Simulation summary

DFT-LDA predicts that orthorhombic SiTeS (space group I2_12_12_1) has a volume per atom of 26.1 Å³ per atom.
r2SCAN meta-GGA predicts that cubic sodium palladium hydride Na2PdH6 (space group Fm-3m) ([001] axis strained uniaxially by +1%) has an εs of 7.1.
GFN1-xTB (tight binding) gives GaAl3P3N (space group Pmm2) a volume per atom of 19.1 Å³ per atom.
r2SCAN meta-GGA predicts that InGa3N3Sb (space group Pm) has a volume per atom of 17.5 Å³ per atom.
DFT-LDA predicts that tetragonal In2SbTe (space group P4/mmm) has a formation energy of -0.17 eV/atom.
HSE06 hybrid DFT gives tetragonal zinc hafnium bismuth antimonide Zn4Hf4Bi3Sb (space group I4mm) a formation energy of -0.27 eV/atom.
PET-OMat-S (machine-learned potential) predicts that monoclinic ordered CsAcSe1.5S0.5 (space group Pm) has a formation energy of -1.83 eV/atom.
PET-OMAD-S (machine-learned potential) gives rhombohedral intermetallic BaPd2Au (space group R-3m) a wavenumber of the lowest-lying optical phonon at the Brillouin zone centre (negative if imaginary) of 37.73 cm-1.
LAK gives cubic Sn6SiO8 (space group F-43m) a median photon energy hν for optical transitions of 5.342 eV.
MACE-MPA-0 (machine-learned potential) predicts that hexagonal ordered Ti3In0.5Ga0.5 (space group P-6m2) has a shear modulus (VRH average) of 21.02 GPa, an isotropic Young's modulus in the Voigt–Reuss–Hill (VRH) scheme of 59.57 GPa, a C11 of 141.3 GPa, a C12 of 135.5 GPa, a C13 of 76.12 GPa and a C33 of 216.2 GPa.
HSE06 hybrid DFT predicts that Al5Y (space group P4/mmm) has a formation energy of -0.14 eV/atom.
GGA-PBEsol gives epsilon-FeSi (space group P213) (remark: without LO-TO splitting) a highest optical phonon frequency at Γ of 480 cm-1. Experimentally, FeSi (P213) has a highest zone-centre phonon of 466 cm⁻¹ (cubic, single crystal, 20 K, infrared reflectivity with Kramers-Kronig analysis).
MS-B86bl gives Nb4InGeN2 (space group P-6m2) a density of states within about 0.2 eV of the Fermi energy of 0.460 states/eV per atom.
r2SCAN meta-GGA gives rhombohedral lithium silver chloride Li4AgCl5 (space group R3m) a wavenumber of the lowest-lying optical phonon at the Brillouin zone centre (negative if imaginary) of 19.12 cm-1, an average electronic part of the relative permittivity of 2.615, a mean long-wavelength refractive index of 1.617 and a Δn (ne − no) of 0.001.
MACE-MPA-0 (machine-learned potential) gives YZr2B6 (space group P6/mmm) a C44 of 202.3 GPa, a ν_VRH of 0.173, a polycrystalline P-wave velocity of 9.268 km s⁻¹, an isotropic aggregate VS of 5.827 km s⁻¹ and a θD from elastic constants of 861.0 K.
SevenNet-l3i5 (machine-learned potential) predicts that orthorhombic rhenium iron boride ReFeB2 (space group Amm2) has a bulk modulus B of 299 GPa.